First-principles data

formula	symmetry	case	functional	remark	result	experimental value
CaLiAs	P-6m2	-	PET-OMAD-S (machine-learned potential)	-	bulk elastic modulus 44 GPa	-
Co3Cu8	C2/m	-	SevenNet-l3i5 (machine-learned potential)	-	bulk elastic modulus 190 GPa	-
CsRbCd2SbAs	P4mm	-	HSE06	-	calculated electronic band gap 0.48 eV	-
MgZn3S4	R3m	-	r²SCAN	-	volume 20.3 Å^3/atom	-
CoPd7Si2	I4/mmm	-	LDA	-	magnetic moment per atom 0.25 μ_B/atom	-
In2AgAu3Sn3	P3m1	-	LDA	doubtful	electronic density of states near the Fermi level (within about 0.2 eV) 0.308 states/eV per atom	-
Sn3Pb3Se5Te	P3m1	-	r²SCAN	-	enthalpy of formation -0.51 eV/atom	-
Y5As4Te	Immm	-	r²SCAN	-	calculated electronic band gap 0.00 eV	-
C12H8O4S4	C2221	-2.4% biaxial strain in the (001) plane	r²SCAN+D3(BJ)	-	a-axis length 3.842 Å; b-axis lattice constant 29.05 Å; c lattice constant 10.40 Å; calculated density 1.971 g/cc; mean NN distance 1.260 Å; shortest O nearest-neighbour distance 0.973 Å	C12H8O4S4 (C2221): a = 3.999, b = 29.96, c = 10.493 Å (293 K, diffraction, on the paper's own axes)
beryllium peroxide	Pa-3	-	MACE-MPA-0 (machine-learned potential)	-	Hill shear modulus 52.36 GPa; Hill-averaged Young's modulus 143.8 GPa; elastic modulus C11 207.3 GPa; elastic modulus C12 179.6 GPa; elastic modulus C44 116.4 GPa; Poisson's ratio (Voigt–Reuss–Hill average) 0.373	-
xenon	Im-3m	-	MACE-MPA-0+D3(BJ) (machine-learned potential)	-	volume 63.9 Å^3/atom	-
Cu2CdSnSe4	Pmm2	-	PET-MAD-S 1.6 (machine-learned potential)	-	volume 24.7 Å^3/atom	Cu2CdSnSe4 (I-42m): volume 24.26 Å³/atom (diffraction)